DFT results

SbOCl3 (space group P42/mnm), at 1.5 GPa by HSEsol -> theoretical band gap 2.84 eV
Cu₃TaAs₂I₂ (space group Cmm2), +1.5% biaxial strain in the (010) plane, other dimensions held by DFT-PBEsol -> theoretical band gap 0.42 eV
rutile TiO₂ by WC -> theoretical band gap 1.84 eV [measured: band gap 3.0 eV (rutile, bulk)]
ordered Mg₀.₇₅Zn₀.₂₅O (space group Pmmm), -2% uniaxial strain along [100] by GW (G0W0 from PBE) -> theoretical band gap 5.35 eV
Pb₅SnSe₆ (space group P2/m) by DFT-PBE (remark: doubtful: the gap is so narrow that the bands may be crossed or inverted) -> theoretical band gap 0.14 eV
ordered SrZr₀.₅Ti₀.₅O₃ (space group Amm2) by hybrid DFT (HSE06) -> theoretical band gap 4.22 eV
Ge₃P₄ (space group P6₃/m) by HSE03 (remark: doubtful: the step to a band edge, which was taken from another method's bands, may not hold here) -> theoretical band gap 0.00 eV
ZrHfSiO₆ (space group P222₁), P2221 order with 0% unlike pairs by DFT-PBEsol -> theoretical band gap 4.71 eV
ordered Hf₀.₅Zr₀.₅O₂ (space group P4̄m2) by GW (G0W0 from PBE) -> theoretical band gap 5.91 eV
BaHgPb (space group C2/m), +3% biaxial strain in the (001) plane by DFT-PBEsol -> theoretical band gap 0.00 eV
BaPt₂Se₃ (space group P4₁2₁2), on the lattice of BaPt2S3 by HSE06@PBE -> theoretical band gap 1.84 eV
Ir4GeSi (space group P-6m2), at 2.5 GPa by DFT-PBEsol -> theoretical band gap 0.00 eV
InGa3Se3S (space group P3m1), -1.6% biaxial strain in the (0001) plane by vdW-DF -> theoretical band gap 1.18 eV
Ba₂ZrSnO₆ (space group Fm3̄m) by PBE0@PBE -> theoretical band gap 6.68 eV [measured: BaZr0.5Sn0.5O3 (alloy, Pm-3m): band gap 4.2 eV (UV-vis diffuse reflectance at room temperature)]
half-Heusler TiNiSi, -3.6% biaxial strain in the (110) plane by GW (G0W0 from PBE) -> theoretical band gap 0.92 eV
Sr2TaSnO6 (space group P4/mmm) by rVV10 -> theoretical band gap 0.00 eV